Computed values

Within r2SCAN+rVV10, La2ThSnSe3 (Cc) is found to have a magnetic moment of 0.0 μB per atom.
RbFeF4 (P4/mbm) was studied in r2SCAN, where its density equals 3.91 g/cm³ and its cohesive energy equals 4.30 eV/atom.
Within r2SCAN, cubic PdHgTl$_2$F$_6$ (Fm-3m, #225) is found to have a density of 8.00 g/cm³ and a cohesive energy of 3.08 eV/atom.
Within r2SCAN, triclinic K$_3$TcO$_2$C$_4$N$_4$ (P-1, #2) is found to have a formation energy of -0.6 eV per atom.
Within PBE, ZrZn2 (P6/mmm) is found to have a density of 7.08 g/cm³, an energy above competing phases of -14 meV/atom, a cohesive energy of 3.11 eV/atom and a states at Fermi level of 0.85 per eV per atom. Experiment gives ZrZn2 (cubic, Fd-3m) a density of 7.16 g/cm³.
Within r2SCAN, trigonal potassium hexafluoroiridate(IV) (P-3m1, #164) is found to have a largest atomic moment of 0.52 μB, a magnetisation of 0.00 T and a lead of parallel spins over the best other order of -1 meV per magnetic atom.
Within r2SCAN, hexagonal Ni$_3$Ta$_3$SiB$_2$ (P-62m, #189) is found to have a shear modulus of 152.1 GPa and a Young's modulus of 383 GPa.
Within r2SCAN, monoclinic thallium monosulfide (C2, #5) is found to have a calculated band gap of 1.4 eV. Experimentally, it has a band gap of 0.9 eV (thermal gap from electrical transport).
Within r2SCAN, tetragonal Cu$_2$RaSi$_2$ (I4/mmm, #139) is found to have a magnetic moment of 0.0 μB per atom.
Within PBE, monoclinic lutetium borate (Cm, #8) is found to have a volume of 11 Å³ per atom. Experimentally, LuBO3 (R-3c) has a volume of 11.31 Å³/atom (diffraction).
monoclinic Be$_2$Zn$_2$MgSe$_5$ (C2, #5) was studied in r2SCANh, where its calculated least direct gap equals 3.69 eV, its density equals 4.51 g/cm³ and its energy above competing phases equals 28 meV/atom.
Within r2SCAN+D3, trigonal copper iodide (P3m1, #156) is found to have a formation energy of -0.2 eV per atom. When CuI (marshite, F-43m) is measured, the formation enthalpy is -67.8 kJ/mol (298 K).